Calculated properties

We ran r²SCAN on MgCdSnPbS4 (I-4) and found that its average volume per atom is 29.0 Å3/atom. When FePt3 (I4/mmm) (+0.75% biaxial strain in the (001) plane) is calculated with HSE12s (remark: doubtful), the average volume per atom is 14.9 Å3/atom. As measured, unstrained FePt3 (Pm-3m) has a volume of 14.42 Å³/atom (diffraction).